First-principles data

Ag3Cu2In [P-6m2], +1.5% biaxial strain in the (0001) plane | PW91 | cell volume per atom 17.1 Å³ per atom
In3CuSn [Cm] | GGA-PBEsol | cell volume per atom 22.7 Å³ per atom
AlB2-type vanadium diboride, (0001) plane strained biaxially by -2% | GGA-PBE | cell volume per atom 7.6 Å³ per atom; vs experiment: unstrained VB2 (P6/mmm): volume = 7.82 Å³/atom (diffraction)
low cristobalite (silicon(IV) oxide) | r²SCAN | cell volume per atom 14.3 Å³ per atom; vs experiment: volume = 14.35 Å³/atom (diffraction)
211 MAX phase Nb2AlC | GGA-PBE | cell volume per atom 14.6 Å³ per atom
B2 TiPt | r²SCAN | cell volume per atom 15.8 Å³ per atom; vs experiment: volume = 16.26 Å³/atom (diffraction)
K5Cl3Br2 [Immm] | optB88-vdW | cell volume per atom 32.9 Å³ per atom
PbSnSTe [C2/m], ε_[010] = -0.5%, uniaxial | PET-MAD-S 1.6 (machine-learned potential) | cell volume per atom 29.6 Å³ per atom
PbBr2 (plumbous bromide) [R-3m] | LDA | cell volume per atom 32.6 Å³ per atom; vs experiment: PbBr2 (Pnma): volume = 30.34 Å³/atom (diffraction)
ZrGeTe [P4/nmm], ε_[001] = +2.4%, uniaxial | PBE+D3(BJ) | cell volume per atom 21.1 Å³ per atom; vs experiment: unstrained ZrGeTe (P4/nmm): volume = 21.42 Å³/atom (diffraction)
Ag2Cr3TaO8 [P6_3mc] | PBE+U | cell volume per atom 12.1 Å³ per atom
InBN2 [P3m1] | rev-vdW-DF2 | cell volume per atom 10.0 Å³ per atom
β-diantimony tritelluride, at 4 GPa | PBE+D3(BJ) | cell volume per atom 28.0 Å³ per atom; vs experiment: Sb2Te3 (R-3m) at ambient pressure: volume = 31.24 Å³/atom (diffraction)
Sc3Al2N5 [R-3m], (0001) plane strained biaxially by +2.4% | PET-OMat-S+D3(BJ) (machine-learned potential) | cell volume per atom 10.4 Å³ per atom
AgGaTe2 [I-42d] | vdW-DF2 | cell volume per atom 35.6 Å³ per atom; vs experiment: volume = 29.51 Å³/atom (diffraction)
SnCSi2O8 [P3m1] | GGA-PBEsol | cell volume per atom 17.5 Å³ per atom
PdCoGeSi [Pmn2_1] | GGA-PBE | cell volume per atom 14.1 Å³ per atom
α′-Ag3In [Pm-3m], (110) plane strained biaxially by +1% | revTPSS | cell volume per atom 17.9 Å³ per atom; vs experiment: unstrained Ag3In (Pm-3m): volume = 17.79 Å³/atom (diffraction)
Zn2SnSiO6 [R3] | PBEsol+U | cell volume per atom 9.7 Å³ per atom
MgZnHf2O6 [R3], (11-20) plane strained biaxially by +1% | r²SCAN | cell volume per atom 11.5 Å³ per atom
Ti3Hf2C2N3 [Imm2], (001) plane strained biaxially by +2% | r²SCAN | cell volume per atom 11.0 Å³ per atom
CuNiO2 [P4/mmm] | GGA-PBE (remark: doubtful) | cell volume per atom 9.3 Å³ per atom
Fe (elemental iron) [I4/mmm] | PET-OMat-S (machine-learned potential) (remark: doubtful) | cell volume per atom 10.3 Å³ per atom; vs experiment: Fe (Im-3m): volume = 11.84 Å³/atom (diffraction)
GaInAsSb [R3m] | SCAN | cell volume per atom 28.3 Å³ per atom
NbP2 (niobium diphosphide) [I4/mmm] | MACE-MPA-0 (machine-learned potential) | cell volume per atom 14.3 Å³ per atom
MoP (molybdenum monophosphide) [P6_3/mmc] | MACE-MPA-0 (machine-learned potential) | cell volume per atom 17.6 Å³ per atom; vs experiment: MoP (P-6m2): volume = 14.35 Å³/atom (diffraction)
RuPdPtNi [Pmmm] | SevenNet-0 (machine-learned potential) | cell volume per atom 14.0 Å³ per atom
K4InTaCl12 [R-3m] | PET-OMAD-S+D3(BJ) (machine-learned potential) | cell volume per atom 25.7 Å³ per atom
Pb3SnSe4 [P4mm] | rev-vdW-DF2 | cell volume per atom 28.2 Å³ per atom
L10 MnGa [P4/mmm] | r²SCAN | cell volume per atom 13.6 Å³ per atom
SiC (carborundum) [P3m1] | MEAM (force field) | cell volume per atom 10.4 Å³ per atom; vs experiment: SiC (R3m): volume = 10.33 Å³/atom (diffraction)
HfMn6Sn6 [P6/mmm] | GGA-PBEsol | cell volume per atom 16.6 Å³ per atom